Simulation summary

Task: estimate the DFT-r2SCAN result for the (100) surface of TiNiSi2 (Pmn21) (7.6 Å film).
Answer: work function 4.35 eV

Task: estimate the DFT-PBEsol result for Co1 Ru1 Si2(001) (P2$_{1}$) (9.1 Å thick layer).
Answer: work function 4.57 eV

Q: What does DFT-PBEsol give for α-ZrSi(100) (14.0 Å thick layer)?
A: The work function is 2.30 eV.

Task: estimate the r2SCAN+rVV10 result for As1 Fe1 Na1(100) (P4/nmm) (9.8 Å thick layer) (remark: doubtful).
Answer: work function 3.37 eV
Measurements on As1 Fe1 Na1 (P4/nmm) find a work function of 2.45 eV (on the (001) face, by laser photoemission, on a cleaved crystal).

Task: estimate the r2SCAN+rVV10 result for As2 Ba1 Co2(101) (I4/mmm) (3.7 Å thick layer) (remark: doubtful).
Answer: work function 4.05 eV

Q: What does DFT-PBE give for Al8 K1 La1(010) (C2/m) (8.9 Å thick layer)?
A: The work function is 3.66 eV.

Task: estimate the rev-vdW-DF2 result for rutile VO$_{2}$(001) (P4$_{2}$/mnm) (4.3 Å thick layer).
Answer: work function 5.20 eV
In experiments on VO2 (P21/c), the work function is 4.81 eV.

Q: What does DFT-PBE give for Ir1 Na4 O4(001) (I4/m) (9.4 Å thick layer)?
A: The work function is 3.21 eV.